First-principles data

PBEsol gives WP2 in C2/m, no. 12 a crystallographic density Dx of 9.408 g/cc, a nearest-neighbor distance averaged over all atoms of 2.381 angstrom, a unit-cell edge length a of 8.465 angstrom, a lattice parameter b of 3.151 angstrom, a c lattice constant of 7.455 angstrom and a cell angle beta (conventional cell) of 119.2 deg. In the lab, it shows a density of 9.3 g/cm³ (α) and a = 8.49, b = 3.162, c = 7.456 Å (alpha, monoclinic OsGe2-type, single crystal, single-crystal X-ray diffraction, on the paper's own axes).

LDA gives GeS2 in P3221, no. 154 a crystallographic density Dx of 3.503 g/cc, a nearest-neighbor distance averaged over all atoms of 2.228 angstrom, a unit-cell edge length a of 5.711 angstrom, a c lattice constant of 6.884 angstrom and an average distance from the S site to its 2 nearest neighbors of 2.232 angstrom. In the lab, GeS2 (orthorhombic, Fdd2) shows a density of 2.94 g/cm³ (single crystal).

PBE gives Sn4As in I4/mmm a crystallographic density Dx of 6.935 g/cc, a nearest-neighbor distance averaged over all atoms of 3.150 angstrom, a unit-cell edge length a of 3.610 angstrom, a c lattice constant of 20.20 angstrom and an average distance from the Sn site to its first coordination shell of 3.354 angstrom.

r2SCAN gives ZnCdMg2O4 in P3m1, no. 156 (P3m1 ordered phase, 10% dissimilar pairs) a crystallographic density Dx of 4.673 g/cc, a nearest-neighbor distance averaged over all atoms of 1.989 angstrom, a unit-cell edge length a of 3.318 angstrom and a c lattice constant of 21.65 angstrom.